First-principles data

Compound	Space group	System	Functional	Remark	Result	observed
6H-CdI$_{2}$	P$\bar{3}$m1	-	PET-OMAD-S+D3(BJ) (machine-learned potential)	-	V/N 32 Å³ per atom	CdI2 (P3m1): volume 35.47 Å³/atom (diffraction)
HgZnSeTe	P3m1	on the lattice of CdZnSeTe	PBEsol	-	lowest ω$_{opt}$(Γ) (< 0 if imaginary) 29.80 cm-1	-
orthorhombic ZnIn$_{2}$Se$_{4}$	Aem2	(001) in-plane biaxial strain of +2.4%, no out-of-plane cell relaxation	SCAN	-	hole effective mass (harmonic mean over directions) 0.366 m_0	-
W$_{2}$TeSe$_{3}$	-	sheet	PBE	-	lowest ω$_{opt}$(Γ) (< 0 if imaginary) 86.77 cm-1	-
GeSb$_{2}$SeTe$_{3}$	-	sheet, biaxially strained in plane by +1.5%	HSE06@PBE	doubtful	ionization potential (IP) 5.2 eV	-
trigonal NbMo$_{2}$S$_{3}$Se$_{3}$	P3m1	+1.5% equibiaxial strain in (0001)	PBE+D3(BJ)	-	V/N 19 Å³ per atom	-
orthorhombic KScPb$_{2}$O$_{6}$	Amm2	-	MACE-MPA-0 (machine-learned potential)	-	V/N 16 Å³ per atom	-
monoclinic Ni$_{2}$GeSi	P2$_{1}$/m	(001) in-plane biaxial strain of +2%, no out-of-plane cell relaxation	PBEsol	doubtful	ΔE vs. the undeformed cell 11.84 meV/atom	-
SnSi3O8	Imm2	-	PBE+D3	doubtful: it includes the strain energy of another functional's geometry	total energy with respect to the Cmmm-ordered phase 5.737 meV/atom	-
GaSe	-	sheet, biaxially strained in plane by -0.8%	PBE	-	lowest ω$_{opt}$(Γ) (< 0 if imaginary) 53.59 cm-1	-
hexagonal NbSn$_{3}$Se$_{8}$	P$\bar{6}$m2	+1.2% [11$\bar{2}$0] uniaxial strain	PBE+D3(BJ)	-	DOS within ~0.4 eV of E$_{F}$ 0.500 states/eV per atom; ΔE vs. the undeformed cell 0.874 meV/atom; uniaxial stress σ (positive in tension) 1.044 GPa	-
14H-SiC	-	-2.4% equibiaxial strain in (0001)	GFN1-xTB (tight binding)	-	V/N 11 Å³ per atom	unstrained SiC (P3m1): volume 10.35 Å³/atom (diffraction)
monoclinic Mg$_{2}$P$_{2}$O$_{7}$	C2/m	lattice parameters set to Mg$_{2}$As$_{2}$O$_{7}$ values	PBEsol	-	calculated E$_{gap}$ 4.7 eV	-
orthorhombic GeF$_{2}$	P2$_{1}$2$_{1}$2$_{1}$	-	HSE06@PBE	-	calculated E$_{gap}$ 5.1 eV	-
matlockite-type BaFCl	P4/nmm	-	r²SCAN+D3(BJ)	without LO-TO splitting	top zone-centre optical mode 289 cm-1	-
monoclinic ZrTi$_{3}$Si$_{2}$Ge$_{2}$	Pm	-	PBEsol	-	V/N 16 Å³ per atom	-